Within PET-OMAD-S+D3(BJ) (machine-learned potential), Zn7S6Se [#160] is found to have a lowest optical phonon at the zone centre (negative if imaginary) of 33.32 cm⁻¹, a mean lattice thermal conductivity at 300 K of 21.46 W/(m K), a lattice thermal conductivity across the c axis at 300 K of 21.96 W/(m K), a lattice thermal conductivity along the c axis at 300 K of 20.46 W/(m K) and a mean lattice thermal conductivity at 300 K with a single isotope of each element of 23.09 W/(m K).

La4SnS3 [#139] was studied in PET-OMat-S (machine-learned potential), where its formation energy equals -1.77 eV/atom.

VFeO3 [R3c] was studied in PET-OMat-S (machine-learned potential), where its elastic Debye temperature equals 601.4 K.

Within DFT (r2SCAN), YScCu2O4 [#164] is found to have a lattice constant a of 3.381 Å, a lattice constant c of 11.35 Å, a density of 4.804 g/cm³ and a mean distance to the nearest neighbour of 1.911 Å.

GaAlAsSb [#156] was studied in DFT (r2SCAN), where its mean electron effective mass equals 0.16 m_e.

CaPbSe2 [#166] was studied in PET-MAD-S 1.6 (machine-learned potential), where its bulk modulus equals 49 GPa.

Within hybrid DFT (HSE06), VRuGe [#187] is found to have a lowest optical phonon at the zone centre (negative if imaginary) of 80.12 cm⁻¹.

Within bond-order (force field), ordered Cd0.5Zn0.5Te [#25] ((001) plane strained biaxially by -2%) is found to have a volume of 30.1 Å³/atom.

Within PET-OMat-S (machine-learned potential), Ti2IrSi2 [P4/mbm] is found to have a lowest optical phonon at the zone centre (negative if imaginary) of 77.03 cm⁻¹.

Measurements on PbTiO3 (P4mm) find a volume of 12.63 Å³/atom (diffraction). tetragonal PbTiO3 [#99] was studied in DFT (LDA) (remark: doubtful: it relaxed to a cell whose proportions differ from the given one's by over 8%), where its volume equals 11.9 Å³/atom.

Within HISS, ordered Mg0.8Zn0.2Se [#160] (remark: without LO-TO splitting) is found to have a highest zone-center phonon frequency of 342 cm-1.

Within AM05, BaLaCu4 [P6/mmm] (remark: doubtful) is found to have a density of states within about 0.2 eV of the Fermi level of 0.544 states/eV per atom.

Within TASK, AgGaGeO4 [#82] (remark: doubtful) is found to have a hole mass (harmonic mean over directions) of 3.654 m_e.

Sn3Pb3S2Se4 [#5] was studied in DFT (r2SCAN) (remark: doubtful: the cells may differ in a second way, such as a distortion that only some of them made, so their differences needn't come from the stated change), where its volume equals 27.8 Å³/atom.

ZnZrPbO5 [#2] was studied in DFT (PBEsol), where its volume equals 12.8 Å³/atom.

W8Hg [#139] was studied in DFT (PBEsol) (remark: without LO-TO splitting), where its highest zone-center phonon frequency equals 213 cm-1.

Sn3PbTe4 [#221] was studied in DFT (PBEsol), where its energy of mixing from PbTe and SnTe in the Fm-3m structure equals 5.313 meV/atom.

HfSn2GeO8 [Cmm2] was studied in LMBJ, where its mean electron effective mass equals 0.38 m_e.

Pb2Sn2Te2SSe [#8] was studied in hybrid DFT (HSE06), where its calculated band gap equals 0.67 eV.

Within DFT (PBEsol), BaInAlTe4 [#125] (remark: doubtful) is found to have a static dielectric constant of 11.9.

Within PET-OMAD-S (machine-learned potential), Sc2PdCu [#123] is found to have an elastic constant C44 of 52.40 GPa, a Poisson's ratio (Hill average) of 0.320, a longitudinal speed of sound in a polycrystal of 4.951 km/s, a transverse speed of sound in a polycrystal of 2.549 km/s and an elastic Debye temperature of 330.8 K.

Within DFT (PBEsol), InGa3P3Sb [#160] is found to have a formation energy of -0.19 eV/atom.

Within hybrid DFT (HSE06), Ca2AlGaTa2O10 [#5] is found to have a calculated smallest direct gap of 5.483 eV.

ZrSi4C5 [#156] was studied in GFN1-xTB (tight binding), where its volume equals 12.4 Å³/atom.

Within MACE-MPA-0 (machine-learned potential), MgZn3S2Se2 [R3m] (+0.5% uniaxial strain along [0001]) is found to have a volume of 22.8 Å³/atom.

Within DD-r2SCANH, Y2ScInN4 [#47] is found to have a calculated smallest direct gap of 1.834 eV.

Within DFT (r2SCAN), SnPb3S8 [#148] is found to have a hole mass (harmonic mean over directions) of 0.201 m_e.

Within HSE03, In2Al2N3P [#8] (+0.5% uniaxial deformation along [001]) is found to have a calculated smallest direct gap of 0.366 eV, an energy relative to the unstrained cell of 0.203 meV/atom and a uniaxial stress, positive in tension of 0.876 GPa.

Within TM, KGaSnS4 [#82] ((001) plane strained biaxially by -1.5%) is found to have a volume of 26.5 Å³/atom.

ordered HgS0.8Te0.2 [#160] was studied in DFT (PBEsol), where its lowest optical phonon at the zone centre (negative if imaginary) equals 13.66 cm⁻¹.

MgAg2GeO4 [I-4] was studied in TASK (remark: doubtful), where its hole mass (harmonic mean over directions) equals 2.840 m_e.

Ti3GaC2 MAX phase was studied in DFT (r2SCAN), where its calculated band gap equals 0.00 eV.